Experimentally, AsFeO4 (P21/c) has a volume of 12.36 Å³/atom (diffraction).
Task: estimate the r2SCAN+U result for AsFeO4 (Pbcn, no. 60).
Answer: atomic volume 10 Å³ per atom

Task: estimate the r2SCAN meta-GGA result for Al4CuSc (P4/mmm, no. 123).
Answer: atomic volume 16 Å³ per atom

Task: estimate the r2SCAN meta-GGA result for SmIn2Ga3O9 (P63cm).
Answer: atomic volume 12 Å³ per atom

Task: estimate the r2SCAN meta-GGA result for AlMn4Si3 (R3, no. 146).
Answer: atomic volume 12 Å³ per atom

In the lab, SSn (Pnma) shows a volume of 24.54 Å³/atom (diffraction).
Q: What does r2SCAN+rVV10 give for SSn (P4_12_12, no. 92)?
A: The atomic volume is 25 Å³ per atom.

Experimentally, S2Ta (P63/mmc) has a volume of 19.18 Å³/atom (diffraction).
Task: estimate the r2SCAN meta-GGA result for S2Ta (P6_3/mmc, no. 194).
Answer: atomic volume 21 Å³ per atom

Q: What does r2SCAN+rVV10 give for ordered Mg0.5Zn0.5Se2 (P2_1/c, no. 14)?
A: The atomic volume is 21 Å³ per atom.

Task: estimate the HSE06+D3 result for BS (P-3m1).
Answer: atomic volume 13 Å³ per atom

Q: What does HSE06+D3 give for Sn(BF4)2 (I-4)?
A: The atomic volume is 13 Å³ per atom.

Q: What does r2SCAN meta-GGA give for HgNbO2 (P-6m2)?
A: The atomic volume is 15 Å³ per atom.

Experiment gives VB (Cmcm) a volume of 9.43 Å³/atom (diffraction).
Q: What does r2SCAN meta-GGA give for CrB-type VB (Cmcm)?
A: The atomic volume is 9 Å³ per atom.

Q: What does r2SCAN meta-GGA give for CaGd2ThAs4 (I4/mmm)?
A: The atomic volume is 26 Å³ per atom.

Q: What does r2SCAN meta-GGA give for Be2GeP4Sn (P222_1, no. 17)?
A: The atomic volume is 19 Å³ per atom.

Q: What does r2SCAN+rVV10 give for GeLiMg4Pd4Sb3 (R3m, no. 160)?
A: The atomic volume is 19 Å³ per atom.

Q: What does r2SCAN meta-GGA give for Br4CdTeZn2 (I-4m2, no. 119)?
A: The atomic volume is 32 Å³ per atom.

Task: estimate the HSE06 hybrid DFT result for ordered Mg0.75Cd0.25S (Pm-3m, no. 221).
Answer: atomic volume 18 Å³ per atom